DFT results

With HSE, we obtain for monoclinic CaMg₂S₃ in C2/m, monoclinic a formation energy of -1.8 eV atom⁻¹.
With r2SCAN0, we obtain for trigonal Na₂SrSe₂ in P-3m1, trigonal (-1% biaxial strain parallel to (11-20)) a computed minimum direct band gap of 4.373 eV.
With r2SCAN+rVV10, we obtain for monoclinic ZrTeSe₄ in C2/m, monoclinic (+3% biaxial strain parallel to (100)) an effective mass of electrons of 0.13 mₑ.
With MACE-MPA-0 (machine-learned potential), we obtain for trigonal IrAgCu₂Co₄ in P3m1, trigonal a Voigt–Reuss–Hill shear modulus of 43.91 GPa, a Hill-averaged Young's modulus of 119.6 GPa, a single-crystal elastic constant C11 of 213.1 GPa, a single-crystal elastic constant C12 of 137.0 GPa, a single-crystal elastic constant C13 of 84.15 GPa and a single-crystal elastic constant C33 of 263.9 GPa.
Calculations on CrCoPt6 in P4mm (-2% biaxial strain in the (001) plane) with GGA-PBEsol yield a net magnetic moment μ of 0.0 μB per atom.
With HSE, we obtain for tetragonal BaMg₂LaCu in P4/mmm, tetragonal (remark: doubtful: it includes the strain energy of another functional's geometry) a formation energy of 0.0 eV atom⁻¹.
Calculations on In3AlP3As in P3m1 (-2.25% biaxial strain in the (0001) plane, other dimensions held) with HSE yield an effective mass of electrons of 0.12 mₑ.
Calculations on monoclinic Cs₃KAg₂As₂ in Pm, monoclinic with TPSS yield a mean atomic volume of 36 Å³ per atom.
With r²SCAN, we obtain for orthorhombic Pb₃MgHg₂Te₆ in Cmmm, orthorhombic (2 GPa) a computed energy gap of 0.0 eV.
Calculations on cubic Pb₇SnS₈ in Fm-3m, cubic with r²SCAN yield a ν_VRH of 0.264, a speed of sound (longitudinal, polycrystalline) of 3.755 km/s, an isotropic aggregate VS of 2.127 km/s and a Debye temperature derived from elastic moduli of 236.5 K.
With SG4, we obtain for RhPt2AlGa in Cmmm a density of electronic states g(E) within roughly 0.2 eV on either side of the Fermi level of 0.244 states/eV per atom.
As measured, unstrained WO3 (P21/c) has a band gap of 2.6 eV. Calculations on alpha-tungsten(VI) oxide in P4/ncc, tetragonal (uniaxial ε_[100] = +3.6%, ε⊥ = 0) with GGA-PBEsol yield a computed energy gap of 0.5 eV.
With PET-OMAD-S (machine-learned potential), we obtain for tetragonal LiAlSe₂ (lithium aluminum selenide) in I-42d, tetragonal (-0.8% [100] uniaxial strain) an E(ε) − E(0) of 0.150 meV per atom and a tension-positive uniaxial stress of -0.266 GPa.
With MACE-MPA-0 (machine-learned potential), we obtain for hexagonal Ti₃Ru₃Si₂Ge in P-6, hexagonal (remark: doubtful: it relaxed to a cell whose proportions differ from the given one's by over 8%) a formation energy of -0.8 eV atom⁻¹.
Calculations on tetragonal TaP (tantalum phosphide) in I4₁md, tetragonal with SCAN yield a mean atomic volume of 16 Å³ per atom.
Calculations on tetragonal YCo₂Si₂ in I4/mmm, tetragonal (5 GPa) with OFR2 yield a density of electronic states g(E) within roughly 0.2 eV on either side of the Fermi level of 0.500 states/eV per atom.
Calculations on cubic Bi₂Ge₂O₇ in Fd-3m, cubic (in the Bi₂Sn₂O₇ lattice) with HSE yield a computed minimum direct band gap of 3.441 eV.
Experiment gives VC (Fm-3m) a volume of 9.14 Å³/atom (diffraction). With HSE, we obtain for WC-type vanadium monocarbide a mean atomic volume of 9 Å³ per atom.
Calculations on Ba3Ni2O5 in Immm with r²SCAN yield a formation energy of -2.1 eV atom⁻¹.
Calculations on tetragonal Cs₅CoSeO₂ in P4/mmm, tetragonal with DD-r2SCANH yield a largest on-site spin moment of 1.959 μB.
With GGA-PBEsol, we obtain for rhombohedral MnFe₂Al₄ in R-3m, rhombohedral (10 GPa) (remark: doubtful) a ΔV/V0 of -6.317 %.
Calculations on VMn3Pd12 in P4/mmm with r²SCAN yield a net magnetic moment μ of 1.0 μB per atom.
With r²SCAN, we obtain for Mg2HfZrRh2Ga2 in Fmm2 a computed energy gap of 0.0 eV.
Calculations on Fe2V2O7 in C2/c with GGA-PBEsol yield a density of electronic states g(E) within roughly 0.4 eV on either side of the Fermi level of 0.460 states/eV per atom, a spin polarisation near the Fermi level of -97.70 % and a largest on-site spin moment of 3.323 μB.
Calculations on Cu5Co7 in P3m1 with PET-OMat-S (machine-learned potential) yield a formation energy of 0.1 eV atom⁻¹.
Calculations on Ba2AuCuAs2 in P-6m2 with HSE03 yield a density of electronic states g(E) within roughly 0.2 eV on either side of the Fermi level of 0.042 states/eV per atom.
With r²SCAN, we obtain for orthorhombic Ta₇V in Pmmm, orthorhombic (-0.8% biaxial strain parallel to (100)) a density of electronic states g(E) within roughly 0.2 eV on either side of the Fermi level of 1.345 states/eV per atom, an E(ε) − E(0) of 1.733 meV per atom and an avg. in-plane stress (+ = tension) of -1.874 GPa.
Calculations on orthorhombic CTe₂ (carbon ditelluride) in Cmce, orthorhombic with HSE06+D3(BJ) yield a computed energy gap of 0.5 eV.
Calculations on monoclinic Fe₂Pt₂PdMn₂Ni in C2/m, monoclinic with PET-OMat-S (machine-learned potential) yield a lowest zone-center optical phonon frequency (negative if imaginary) of 77.04 1/cm.
Calculations on Mo4CrSi3 in I4/mcm (-0.5% biaxial strain in the (100) plane) with GGA-PBEsol yield a mean atomic volume of 13 Å³ per atom.
Calculations on RuNi3Al4 in P4/mmm with HSE yield a lowest zone-center optical phonon frequency (negative if imaginary) of 157.8 1/cm.
With r2SCAN+SOC, we obtain for tetragonal Ta₄AlSn in I422, tetragonal (in the Ta₄AlGe lattice) a density of electronic states g(E) within roughly 0.2 eV on either side of the Fermi level of 0.595 states/eV per atom.